Simulation summary

formula	space group	case	theory	result	experiment
Al6TaTi	Cmmm, #65	-	DFT-PBEsol	lattice constant a 5.401 Å; lattice constant b 8.549 Å; lattice constant c 5.403 Å; density 5.201 g/cm³; mean distance to the nearest neighbour 2.696 Å; shortest distance from Ti to its first shell of neighbours 2.700 Å	-
Ni2In-type Cu2In	-	-	DFT (r2SCAN)	lattice constant a 4.417 Å; lattice constant c 5.300 Å; density 8.972 g/cm³; mean distance to the nearest neighbour 2.583 Å	a = 4.27, c = 5.24 Å (NiAs type)
BaSrTi2O6	Fm-3m	-	DFT-PBE	lattice constant a 7.979 Å; density 5.449 g/cm³; mean distance to the nearest neighbour 2.160 Å; shortest distance from Sr to its first shell of neighbours 2.821 Å; longest distance from Sr to its first shell of neighbours 2.821 Å	-
BaO6PbZr2	Pmm2, #25	-	DFT-PBEsol	lattice constant a 4.171 Å; lattice constant b 8.333 Å; lattice constant c 4.203 Å; density 7.081 g/cm³; mean distance to the nearest neighbour 2.184 Å	-
HfCr2	P63/mmc	-	DFT (r2SCAN)	lattice constant a 5.019 Å; lattice constant c 8.057 Å; density 10.68 g/cm³; mean distance to the nearest neighbour 2.618 Å	a = 5.067, c = 8.237 Å (C14), density 10.2 g/cm³ (C14)
MoS4Sn	P-6m2, #187	-	rev-vdW-DF2	lattice constant a 3.386 Å; lattice constant c 12.07 Å; density 4.750 g/cm³; mean distance to the nearest neighbour 2.512 Å	-
cubic strontium nickel tungstate	-	-	DFT-PBEsol	lattice constant a 7.840 Å; density 7.082 g/cm³; mean distance to the nearest neighbour 2.095 Å; shortest distance from Sr to its first shell of neighbours 2.772 Å; longest distance from Sr to its first shell of neighbours 2.772 Å	Sr2NiWO6 (tetragonal double perovskite, I4/m): density 6.97 g/cm³ (powder, nanostructure, 292 K, X-ray density, nanocrystalline, 49 nm crystallites, XRD Rietveld refinement)
hcp Cu	P63/mmc	-	DFT-PBEsol	lattice constant a 2.524 Å; lattice constant c 4.119 Å; density 9.286 g/cm³; mean distance to the nearest neighbour 2.523 Å; shortest distance from Cu to its first shell of neighbours 2.523 Å; longest distance from Cu to its first shell of neighbours 2.524 Å	Cu (fcc, Fm-3m): density 8.9 g/cm³ (298 K)
ordered MoS0.25Se1.75	Pm, #6	+1.5% biaxial strain parallel to (001)	r2SCAN+D3(BJ)	lattice constant a 5.772 Å; lattice constant b 3.334 Å; lattice constant c 12.86 Å; density 6.501 g/cm³; mean distance to the nearest neighbour 2.505 Å; shortest distance from S to its first shell of neighbours 2.415 Å	-
NbO4V	Cmmm, #65	+0.5% biaxial strain parallel to (100)	DFT-PBE	lattice constant a 6.613 Å; lattice constant b 6.765 Å; lattice constant c 3.016 Å; density 5.115 g/cm³; mean distance to the nearest neighbour 2.003 Å; shortest distance from Nb to its first shell of neighbours 2.004 Å	-
In3N8Sc2Y3	Cm, #8	+3% biaxial strain parallel to (010)	DFT (r2SCAN)	lattice constant a 22.64 Å; lattice constant b 3.301 Å; lattice constant c 5.909 Å; density 6.146 g/cm³; mean distance to the nearest neighbour 2.348 Å; shortest distance from In to its first shell of neighbours 2.327 Å	-
AlAs2In6P5	R3m, #160	-	DFT-PBEsol	lattice constant a 4.155 Å; lattice constant c 71.38 Å; density 4.764 g/cm³; mean distance to the nearest neighbour 2.528 Å	-
Pb4S5Se2Sn3	R3m, #160	-2% biaxial strain parallel to (0001)	DFT-PBE	lattice constant a 4.158 Å; lattice constant c 74.19 Å; density 6.743 g/cm³; mean distance to the nearest neighbour 2.956 Å; shortest distance from S to its first shell of neighbours 2.915 Å; longest distance from S to its first shell of neighbours 2.995 Å	-
CdHgTe2	P4/mmm	-	DFT (LDA)	lattice constant a 4.211 Å; lattice constant c 5.949 Å; density 8.947 g/cm³; mean distance to the nearest neighbour 2.974 Å; shortest distance from Cd to its first shell of neighbours 2.974 Å; longest distance from Cd to its first shell of neighbours 2.977 Å	-
titanium(IV) oxide(B)	C2/m, #12	-	DFT (LDA)	lattice constant a 12.08 Å; lattice constant b 3.705 Å; lattice constant c 6.477 Å; density 3.828 g/cm³; mean distance to the nearest neighbour 1.839 Å; β of the conventional cell 107.0 °	a = 12.197, b = 3.754, c = 6.535 Å (on the paper's own axes), density 3.73 g/cm³ (TiO2(B), monoclinic)
manganese monotelluride	P63/mmc, #194	P = 2 GPa	DFT-PBEsol	lattice constant a 3.903 Å; lattice constant c 6.078 Å; density 7.562 g/cm³; mean distance to the nearest neighbour 2.718 Å; shortest distance from Mn to its first shell of neighbours 2.718 Å; longest distance from Mn to its first shell of neighbours 3.039 Å	MnTe (hexagonal, P63/mmc) at ambient pressure: density 6 g/cm³ (298 K); MnTe (α, NiAs type, P63/mmc) at ambient pressure: a = 4.13, c = 6.672 Å (175 K)
LiMgSn	F-43m, #216	-	DFT-PBEsol	lattice constant a 6.343 Å; density 3.903 g/cm³; mean distance to the nearest neighbour 2.747 Å; shortest distance from Li to its first shell of neighbours 2.747 Å; longest distance from Li to its first shell of neighbours 2.747 Å	-
Co4Cu	Cm, #8	uniaxial [100] strain of -2%	DFT-PBEsol	lattice constant a 8.898 Å; lattice constant b 2.485 Å; lattice constant c 9.462 Å; density 9.507 g/cm³; mean distance to the nearest neighbour 2.409 Å; shortest distance from Cu to its first shell of neighbours 2.414 Å	-
CSi4Sn	Cm, #8	-	DFT-PBE	lattice constant a 10.32 Å; lattice constant b 3.716 Å; lattice constant c 12.52 Å; density 3.363 g/cm³; mean distance to the nearest neighbour 2.144 Å; β of the conventional cell 90.55 °	-
tetragonal zirconium(IV) oxide	-	-3% biaxial strain parallel to (001)	DFT-PBE	lattice constant a 3.514 Å; lattice constant c 5.363 Å; density 6.179 g/cm³; mean distance to the nearest neighbour 2.049 Å; shortest distance from Zr to its first shell of neighbours 2.049 Å; longest distance from Zr to its first shell of neighbours 2.049 Å	unstrained ZrO2 (tetragonal, P42/nmc): a = 5.11 Å (face-centred fluorite-type cell), density 6.1 g/cm³ (high-temperature form)
SrPbTiSnO6	Pmm2	+3% biaxial strain in the (001) plane	DFT (LDA)	lattice constant a 5.724 Å; lattice constant b 5.733 Å; lattice constant c 3.951 Å; density 7.138 g/cm³; mean distance to the nearest neighbour 2.064 Å; shortest distance from Sr to its first shell of neighbours 2.669 Å	-
Cu7Dy10Gd3Rh4	R3m, #160	-	PBE+U	lattice constant a 9.741 Å; lattice constant c 20.10 Å	-
Bi2Ge2SeTe4	Cm, #8	-	DFT-PBEsol	lattice constant a 13.45 Å; lattice constant b 6.041 Å; lattice constant c 9.416 Å; density 7.004 g/cm³; mean distance to the nearest neighbour 2.845 Å; β of the conventional cell 134.4 °	-
Ca3AsSb	Pm-3m	-	DFT-PBEsol	lattice constant a 5.424 Å; density 3.298 g/cm³; mean distance to the nearest neighbour 2.937 Å	-
Ruddlesden–Popper Li2Nb2O7Sr	I4/mmm, #139	-1% biaxial strain parallel to (001)	DFT-PBEsol	lattice constant a 3.909 Å; lattice constant c 18.25 Å; density 4.755 g/cm³; mean distance to the nearest neighbour 2.022 Å; shortest distance from Sr to its first shell of neighbours 2.722 Å; longest distance from Sr to its first shell of neighbours 2.764 Å	unstrained Li2Nb2O7Sr (I4/mmm): a = 3.958, c = 18.011 Å (diffraction)
wurtzite cadmium monosulfide	-	+1.5% biaxial strain parallel to (0001)	DFT-PBE	lattice constant a 4.267 Å; lattice constant c 6.747 Å; density 4.511 g/cm³; mean distance to the nearest neighbour 2.583 Å; shortest distance from S to its first shell of neighbours 2.583 Å; longest distance from S to its first shell of neighbours 2.587 Å	unstrained CdS (P63mc): a = 5.83 Å; unstrained CdS (greenockite, hexagonal, P63mc): density 4.82 g/cm³
cryolite-type sodium hexafluoroscandate	-	-1% biaxial strain parallel to (001)	DFT-PBEsol	lattice constant a 5.517 Å; lattice constant b 5.754 Å; lattice constant c 9.796 Å; density 2.921 g/cm³; mean distance to the nearest neighbour 2.086 Å; shortest distance from Sc to its first shell of neighbours 2.002 Å	Na3ScF6 (P21/c): a = 5.595 Å (single crystal, single-crystal X-ray diffraction, on the paper's own axes); unstrained Na3ScF6 (β, P21/c): density 2.87 g/cm³ (X-ray density, X-ray diffraction)
tetragonal lead(II) titanate	-	-1.6% biaxial strain parallel to (110)	DFT-PBEsol	lattice constant a 3.849 Å; density 8.112 g/cm³; mean distance to the nearest neighbour 1.992 Å; shortest distance from O to its first shell of neighbours 1.774 Å; longest distance from O to its first shell of neighbours 1.956 Å; strain normal to the (110) plane 0.912 %	unstrained PbTiO3 (P4mm): density 7.9 g/cm³ (single crystal); unstrained PbTiO3 (tetragonal perovskite, P4mm): a = 3.903, c = 4.154 Å (293 K)
CdZn4Se5	I-4m2	-	DFT-PBEsol	lattice constant a 4.040 Å; lattice constant c 28.78 Å; density 5.435 g/cm³; mean distance to the nearest neighbour 2.464 Å; shortest distance from Se to its first shell of neighbours 2.444 Å; longest distance from Se to its first shell of neighbours 2.614 Å	-
FHSc	F-43m, #216	-	DFT-PBE	lattice constant a 5.094 Å; density 3.263 g/cm³; mean distance to the nearest neighbour 2.206 Å	-
zinc-blende gallium monoarsenide	-	-	DFT-PBEsol	lattice constant a 5.690 Å; density 5.214 g/cm³; mean distance to the nearest neighbour 2.464 Å; shortest distance from Ga to another atom 2.464 Å	a = 5.653 Å (zincblende, 300 K), density 5.32 g/cm³ (semi-insulating)
Pb3ZrTi2O9	P4mm	+1% uniaxial strain along [110]	DFT-PBE	lattice constant a 3.944 Å; lattice constant c 13.82 Å; density 7.359 g/cm³; mean distance to the nearest neighbour 2.038 Å; shortest distance from O to its first shell of neighbours 1.743 Å; longest distance from O to its first shell of neighbours 2.077 Å	-